DFT results

| Formula | Symmetry | System | Theory | Remark | Result | observed |
|---|---|---|---|---|---|---|
| calcite-type FeCO₃ | - | - | revPBE+D3 | D3 may have made this false | spin contribution to the Fe magnetic moment 3.37 μ_B | ordered moment = 5 μB (calcite type, for Fe, neutron diffraction) |
| defect chalcopyrite Ga₂HgSe₄ | I-4 | on the r2SCAN+rVV10 structure | mBJ | - | theoretical E_gap 1.93 eV | band gap = 1.95 eV |